DFT results

Crystal, Space group, Method, Result, measured
Zr2CoGa8, P4/mmm, r2SCAN, total magnetic moment per atom 0.00 μB per atom, -
hcp zinc, "P63/mmc, hexagonal", r2SCAN+rVV10, volume 14.1 A^3/atom, volume 15.21 Å³/atom (diffraction)